B2NP (Cm), +1.5% uniaxial strain along [010] by LDA → theoretical energy gap 0.00 eV
NiCl (Fm-3m) by LDA → density of states within about 0.2 eV of the Fermi energy 0.833 states/eV per atom, Fermi-surface average of vF 4.627 10⁵ m/s, maximum local spin moment 0.000 μB
Heusler SnNi2Mg by PBEsol → second-order elastic constant C44 88.70 GPa, ν (Hill average) 0.318, polycrystalline longitudinal elastic wave velocity vl 5.134 km s⁻¹, polycrystalline transverse sound velocity 2.652 km s⁻¹, Debye temperature (elastic) 365.6 K
periclase (MgO), -0.8% uniaxial strain along [001] by PBEsol → theoretical minimum direct energy gap 4.683 eV; vs experimental value: unstrained MgO (Fm-3m): band gap 7.8 eV (direct)
RbYS2 (R-3m), +0.8% biaxial strain in the (0001) plane by PBEsol → ε⊥ (normal to the (0001) plane) -0.505 %
ordered Cs0.5K0.5Cl (P4/mmm) by PBE → theoretical energy gap 4.61 eV
Mo2Zr (Fd-3m), on the lattice of ZrZn2 by PBE → density of states within about 0.2 eV of the Fermi energy 0.505 states/eV per atom
LaKTe2 (R-3m) by rSCAN → directional harmonic mean hole mass ⟨1/mh*⟩⁻¹ 0.519 m_0
Zn2CdS3 (P3m1) by PET-OMAD-S (machine-learned potential) → directionally averaged lattice thermal conductivity κL at 300 K 11.38 W/m-K, basal-plane (⊥ c) lattice thermal conductivity at T = 300 K 12.00 W/m-K, κL,c(300 K) 10.14 W/m-K, average lattice thermal conductivity of the isotopically pure crystal at 300 K 12.04 W/m-K
scheelite-type MoSrO4 by r2SCAN → me* 2.55 m_0
TiPdGe (F-43m) by LDA (remark: without LO-TO splitting) → top zone-centre optical mode 260 cm-1
half-Heusler ZnLiP by PBEsol+D3(BJ) → theoretical energy gap 1.07 eV; vs experimental value: band gap 2.04 eV (direct)
SnMgN2 (R-3m) by PBEsol → second-order elastic constant C13 57.12 GPa, second-order elastic constant C33 343.2 GPa, second-order elastic constant C44 101.9 GPa, ν (Hill average) 0.206, polycrystalline longitudinal elastic wave velocity vl 7.275 km s⁻¹, polycrystalline transverse sound velocity 4.426 km s⁻¹
zinc-blende AlAs, -3% uniaxial strain along [111] by LDA → me* 0.38 m_0; vs experimental value: unstrained AlAs (F-43m): electron mass 0.71 m_e (density-of-states, X minimum)
AlBaGeH (P3m1), +1% biaxial strain in the (0001) plane by LDA (VWN) (remark: doubtful) → directional harmonic mean hole mass ⟨1/mh*⟩⁻¹ 0.599 m_0
3C-SiC (F-43m) by GLLB-SC → directional harmonic mean hole mass ⟨1/mh*⟩⁻¹ 0.508 m_0; vs experimental value: hole mass 0.45 m_e (3C)
Zn2HgSSe2 (I-4m2) by PET-OMAD-S (machine-learned potential) → Voigt–Reuss–Hill shear modulus 23.51 GPa, polycrystalline Young's modulus (Hill) 62.64 GPa, second-order elastic constant C11 99.85 GPa, second-order elastic constant C12 33.06 GPa, second-order elastic constant C13 52.94 GPa, second-order elastic constant C33 83.34 GPa
Hf3Ge (Pm-3n) by PBEsol → K0 124 GPa
CsCl-type AlRh, -0.5% uniaxial strain along [111] by PET-OMAD-S (machine-learned potential) → average volume per atom 13.1 Å^3/atom
vacancy-ordered double perovskite WCs2Cl6 (Fm-3m) by r2SCAN → average volume per atom 30.3 Å^3/atom; vs experimental value: volume 29.87 Å³/atom (293 K, diffraction)
HfCo2Si2 (I4/mmm) by PBEsol → theoretical energy gap 0.00 eV
2H-NbLiS2 by HSE06@PBE → theoretical minimum direct energy gap 2.118 eV
InBN2 (P-4m2), +1% biaxial strain in the (110) plane by GW (G0W0 from PBE) → theoretical energy gap 1.42 eV
hcp Re (P63/mmc), +1.2% biaxial strain in the (0001) plane by r2SCAN → average volume per atom 14.9 Å^3/atom; vs experimental value: unstrained Re (P63/mmc): volume 14.71 Å³/atom (diffraction)